GGA-PBEsol gives Pd8Re (I4/mmm, #139) (remark: without LO-TO splitting) a highest phonon wavenumber at q = 0 (without LO–TO splitting) of 223 cm^-1.
BEEF-vdW predicts that Hg5CdTe6 (P3m1, #156) (under uniaxial strain of +1.6% in the [0001] direction) (remark: without LO-TO splitting) has a highest phonon wavenumber at q = 0 (without LO–TO splitting) of 132 cm^-1.
PET-OMat-S (machine-learned potential) predicts that Sc3RuGa2Al3 (P-62m) (remark: without LO-TO splitting) has a highest phonon wavenumber at q = 0 (without LO–TO splitting) of 352 cm^-1.
r²SCAN predicts that SrCuH3 (Cmc21) (at 2.5 GPa) (remark: without LO-TO splitting) has a highest phonon wavenumber at q = 0 (without LO–TO splitting) of 1608 cm^-1.
r²SCAN predicts that Ag2SrSiS4 (I222, #23) (in the BaAg2SiS4 lattice) (remark: without LO-TO splitting) has a highest phonon wavenumber at q = 0 (without LO–TO splitting) of 499 cm^-1.
r²SCAN predicts that ZnFe3 (P-6m2, #187) (remark: without LO-TO splitting) has a highest phonon wavenumber at q = 0 (without LO–TO splitting) of 367 cm^-1.
GGA-PBEsol gives V2Ca2O7 (P-1, #2) (under uniaxial strain of +1.5% in the [010] direction) (remark: without LO-TO splitting) a highest phonon wavenumber at q = 0 (without LO–TO splitting) of 917 cm^-1.
PET-OMat-S (machine-learned potential) gives FeTa5 (P4/mmm, #123) (ε_biax = +1.2% in the (100) plane) (remark: without LO-TO splitting) a highest phonon wavenumber at q = 0 (without LO–TO splitting) of 213 cm^-1.
r²SCAN predicts that Sn2Hg2As3Sb (C2, #5) (remark: without LO-TO splitting) has a highest phonon wavenumber at q = 0 (without LO–TO splitting) of 219 cm^-1.
MACE-MPA-0 (machine-learned potential) predicts that Hg2Cd2Mg2TeS5 (C2, #5) (remark: without LO-TO splitting) has a highest phonon wavenumber at q = 0 (without LO–TO splitting) of 305 cm^-1.
HSE predicts that AlRu3Ti2 (P4/mmm, #123) (ε_biax = +2.4% in the (001) plane) (remark: without LO-TO splitting) has a highest phonon wavenumber at q = 0 (without LO–TO splitting) of 380 cm^-1.
PET-OMat-S (machine-learned potential) predicts that YPt2Zn (P4/mmm) (remark: without LO-TO splitting) has a highest phonon wavenumber at q = 0 (without LO–TO splitting) of 197 cm^-1.
PET-OMat-S+D3(BJ) (machine-learned potential) predicts that SbS2 (C2, #5) (in the AsS2 lattice) (remark: doubtful; without LO-TO splitting) has a highest phonon wavenumber at q = 0 (without LO–TO splitting) of 488 cm^-1.
HISS predicts that Li2CdSn (F-43m) (remark: without LO-TO splitting) has a highest phonon wavenumber at q = 0 (without LO–TO splitting) of 287 cm^-1.
Experiment gives GeSe (gamma, hexagonal layered, P63mc) a highest zone-centre phonon of 269 cm⁻¹ (Raman spectroscopy). r²SCAN+rVV10 gives GeSe (P3m1, #156) (remark: without LO-TO splitting) a highest phonon wavenumber at q = 0 (without LO–TO splitting) of 267 cm^-1.
r²SCAN predicts that CsCl-type VFe (ε_biax = -3% in the (001) plane) (remark: doubtful; without LO-TO splitting) has a highest phonon wavenumber at q = 0 (without LO–TO splitting) of 229 cm^-1.
r²SCAN predicts that GeSi5 (I-4m2, #119) (remark: without LO-TO splitting) has a highest phonon wavenumber at q = 0 (without LO–TO splitting) of 505 cm^-1.
PET-MAD-S 1.6 (machine-learned potential) predicts that GaZr2C (R-3m, #166) (remark: without LO-TO splitting) has a highest phonon wavenumber at q = 0 (without LO–TO splitting) of 569 cm^-1.
GGA-PBEsol gives SnInAg (Amm2, #38) (remark: without LO-TO splitting) a highest phonon wavenumber at q = 0 (without LO–TO splitting) of 126 cm^-1.
MACE-MPA-0 (machine-learned potential) predicts that NiW2 (I4/mcm, #140) (remark: without LO-TO splitting) has a highest phonon wavenumber at q = 0 (without LO–TO splitting) of 255 cm^-1.
r²SCAN gives InCuBr4 (I-4, #82) (remark: without LO-TO splitting) a highest phonon wavenumber at q = 0 (without LO–TO splitting) of 218 cm^-1.
GGA-PBEsol gives MgCd3O4 (P-43m) (+0.75% uniaxial strain along [110]) (remark: without LO-TO splitting) a highest phonon wavenumber at q = 0 (without LO–TO splitting) of 489 cm^-1.
GGA-PBEsol gives delta′-Ti2N (I41/amd, #141) (ε_biax = +2% in the (001) plane) (remark: without LO-TO splitting) a highest phonon wavenumber at q = 0 (without LO–TO splitting) of 660 cm^-1.
PET-OMat-S (machine-learned potential) gives Ag3Co2 (R-3m, #166) (remark: without LO-TO splitting) a highest phonon wavenumber at q = 0 (without LO–TO splitting) of 210 cm^-1.